Calculated properties

| Crystal | Symmetry | System | Functional | Atomic volume [Å^3/atom] | experiment |
|---|---|---|---|---|---|
| 4H-SiC | P63mc | -0.5% biaxial strain in the (0001) plane | PET-OMAD-S (machine-learned potential) | 10.3 | unstrained SiC (24-layer polytype, R3m): volume = 10.37 Å³/atom (diffraction) |
| WTaFe2 | Fm-3m | - | SevenNet-l3i5 (machine-learned potential) | 14.0 | - |
| diopside (CaMgSi2O6) | C2/c | - | rigid-ion Morse (force field) | 11.3 | volume = 10.98 Å³/atom (diffraction) |
| Ag | Im-3m | - | PBE+D2 | 18.0 | Ag (Fm-3m): volume = 17.06 Å³/atom (diffraction) |
| BaNiSTe | Pmm2 | - | DFT-PBEsol | 24.8 | - |
| RbCdSb | P4/nmm | - | rSCAN | 34.7 | - |
| KNi2Se2 | I4/mmm | - | PET-OMat-S (machine-learned potential) | 20.4 | volume = 20.49 Å³/atom (diffraction) |
| InAlO3 | R32 | +2% biaxial strain in the (10-10) plane | SevenNet-l3i5+D3(BJ) (machine-learned potential) | 11.0 | - |
| RuO2 | P4_2/mnm | under biaxial strain of -1.2% in the (001) plane | GFN1-xTB (tight binding) | 10.4 | unstrained RuO2 (P42/mnm): volume = 10.46 Å³/atom (diffraction) |
| CuPt-type InAlP2 | - | - | GFN1-xTB (tight binding) | 23.8 | - |
| wurtzite BeTe | - | +0.75% strain applied along the [11-20] axis | PBE+SOC | 22.6 | - |
| Y5Sb3 | P6_3/mcm | -1% strain applied along the [1-100] axis | PET-MAD-S 1.6 (machine-learned potential) | 27.4 | - |
| rhombohedral MoS2 | - | under biaxial strain of +1% in the (0001) plane | PBE+D3(BJ) | 17.4 | unstrained MoS2 (R3m): volume = 17.68 Å³/atom (diffraction) |
| SnGeSi2O8 | Pmmm | +1.5% uniaxial strain along [010] | MACE-MPA-0 (machine-learned potential) | 9.7 | - |
| TiPt3SSe7 | Pm | 1 GPa | PBE+D3(BJ) | 19.7 | - |
| B4NPAs2 | P-42m | - | GFN1-xTB (tight binding) | 10.9 | - |
| calcite-type GaBO3 | - | under biaxial strain of +3% in the (10-10) plane | DFT-PBEsol | 9.0 | unstrained GaBO3 (R-3c): volume = 8.53 Å³/atom (100 K, diffraction) |
| Ta2NbSe2Te4 | Cm | - | optB88-vdW | 26.3 | - |
| Cd3SeTe2 | Imm2 | - | DFT (LDA) | 31.4 | - |
| TaW4 | C2/m | under biaxial strain of -2.4% in the (001) plane | EAM (force field) | 15.8 | - |
| LaSi2NbO8 | I-4m2 | - | DFT (r2SCAN) | 11.9 | - |
| BaSr2Nb3O9 | P4/mmm | under biaxial strain of +1.6% in the (110) plane | DFT (r2SCAN) | 13.6 | - |
| WSeTe | P-6m2 | +0.75% biaxial strain in the (0001) plane | PBE+D3(BJ) | 22.2 | - |
| Pb2ZrTiO6 | Pmm2 | - | DFT (r2SCAN) | 13.8 | - |
| SrCd3O4 | R-3m | - | DFT-PBEsol | 13.9 | - |
| GeSiO4 | C2/m | - | DFT-PBEsol | 9.6 | - |
| Mn2AlAs3 | P-6m2 | at 9 GPa | MACE-MPA-0 (machine-learned potential) | 15.1 | - |
| Fe2O3 | R-3c | - | DFT-PBE | 8.8 | volume = 10.06 Å³/atom (diffraction) |
| SnSi3O8 | P2/m | +1.5% strain applied along the [001] axis | PET-OMAD-S (machine-learned potential) | 8.9 | - |
| InGaSe3 | R3c | - | DFT-PBE | 24.5 | - |
| HfSiO4 | P-4m2 | - | MACE-MPA-0 (machine-learned potential) | 10.7 | HfSiO4 (I41/amd): volume = 10.73 Å³/atom (diffraction) |
| LaCu2Si2 | I4/mmm | - | DFT-PBE | 17.2 | - |